Q: What does DFT-HSE06 give for MoAl5 (space group P6322)?
A: The mean atomic volume is 15.2 A^3/atom.
When it is measured, the volume is 15.43 Å³/atom (diffraction).